Computed values

Calculations on GeSi3O8 (Pmmm, orthorhombic) (at 5 GPa) with rigid-ion Morse (force field) yield a mean atomic volume of 8.5 Å3/atom.
With AM05, we obtain for BiZrCaKO6 (F-43m, cubic) a mean atomic volume of 14.3 Å3/atom.
With LDA, we obtain for Cd2SbBr (P3m1) a mean atomic volume of 27.6 Å3/atom.
Calculations on HfN (P63/mmc) (at 5 GPa) with LAK yield a mean atomic volume of 11.6 Å3/atom. When HfN (Fm-3m) at ambient pressure is measured, the volume is 11.53 Å³/atom (diffraction).
With MACE-MPA-0+D3(BJ) (machine-learned potential), we obtain for Cu2InGaS4 (I-4) a mean atomic volume of 19.7 Å3/atom.
With PBEsol, we obtain for Mg3YSi2 (P6/mmm, hexagonal) (at 0.5 GPa) a mean atomic volume of 20.0 Å3/atom.
Calculations on BaPbTi2O6 (Amm2) with MACE-MPA-0+D3(BJ) (machine-learned potential) yield a mean atomic volume of 12.9 Å3/atom.
Calculations on rock-salt germanium carbide (Fm-3m, cubic) with PBE yield a mean atomic volume of 10.6 Å3/atom.
Calculations on Al3In4P3As4 (R3m, rhombohedral) (+1% biaxial strain in the (0001) plane) with GFN1-xTB (tight binding) yield a mean atomic volume of 24.7 Å3/atom.
With PBEsol, we obtain for Ce2TiO6 (P-3m1) a mean atomic volume of 11.8 Å3/atom.
Calculations on Sc (Fm-3m) with PBE yield a mean atomic volume of 24.6 Å3/atom. Experimentally, it has a volume of 23.41 Å³/atom (diffraction).
Calculations on Co4FeZnS8 (F-43m, cubic) with PET-OMat-S (machine-learned potential) yield a mean atomic volume of 15.6 Å3/atom.
Calculations on Co3Pt2Fe2 (I4/mmm, tetragonal) with MACE-MPA-0 (machine-learned potential) yield a mean atomic volume of 12.8 Å3/atom.
Calculations on AlInSc2O6 (P-6m2, hexagonal) with PBEsol yield a mean atomic volume of 11.6 Å3/atom.
With LDA, we obtain for Zr2TiO6 (Immm, orthorhombic) (at 10 GPa) a mean atomic volume of 9.7 Å3/atom.
With rSCAN, we obtain for BiNiRe (F-43m, cubic) (remark: doubtful) a mean atomic volume of 19.0 Å3/atom.
Calculations on silver sulphide (Cmcm, orthorhombic) (-1% biaxial strain in the (001) plane) with MACE-MPA-0 (machine-learned potential) (remark: doubtful: it relaxed to a cell whose proportions differ from the given one's by over 8%) yield a mean atomic volume of 22.8 Å3/atom. Experimentally, unstrained Ag2S (P21/c) has a volume of 18.95 Å³/atom (diffraction).
With r2SCAN, we obtain for WMo3N2 (C2/m) (-2% biaxial strain in the (010) plane) a mean atomic volume of 11.8 Å3/atom.
With SevenNet-l3i5 (machine-learned potential), we obtain for Mo6Ti (Fmmm, orthorhombic) (-1.6% biaxial strain in the (010) plane) a mean atomic volume of 15.8 Å3/atom.
Calculations on HgMg3Te4 (R3m, rhombohedral) with MACE-MPA-0 (machine-learned potential) yield a mean atomic volume of 35.2 Å3/atom.
With PBEsol, we obtain for SnIn (P6_3/mmc, hexagonal) a mean atomic volume of 28.0 Å3/atom.
Calculations on pyrochlore Mn2Er2O7 with PBE+U yield a mean atomic volume of 11.2 Å3/atom. In the lab, it shows a volume of 10.94 Å³/atom (diffraction).
Calculations on MnInCoO4 (C2/c, monoclinic) with PBE+U yield a mean atomic volume of 12.1 Å3/atom.
Calculations on Sn2ZnNi (P-3m1, trigonal) (at 7.5 GPa) with PBEsol yield a mean atomic volume of 17.4 Å3/atom.
With PBEsol, we obtain for Ti2Zr3HfN6 (Amm2, orthorhombic) (-3% biaxial strain in the (001) plane) a mean atomic volume of 10.6 Å3/atom.
Calculations on SnSi4Ge11 (Pm) (-1% biaxial strain in the (010) plane) with PBE yield a mean atomic volume of 23.4 Å3/atom.
Calculations on Cd3PAs (Pmm2, orthorhombic) with PBEsol yield a mean atomic volume of 24.2 Å3/atom.
With PBE, we obtain for SnGeCS (R3m, rhombohedral) (at 4 GPa) a mean atomic volume of 19.0 Å3/atom.
Calculations on HfNiSi (F-43m) with PBEsol yield a mean atomic volume of 15.8 Å3/atom.
With PET-OMat-S (machine-learned potential), we obtain for Ti2WNbO8 (Pm, monoclinic) a mean atomic volume of 11.5 Å3/atom.
Calculations on CdAu4La2Ge (R-3m, rhombohedral) (+0.8% biaxial strain in the (10-10) plane) with PBEsol yield a mean atomic volume of 22.3 Å3/atom.
With rev-vdW-DF2, we obtain for SnGeO2 (Aem2, orthorhombic) a mean atomic volume of 16.6 Å3/atom.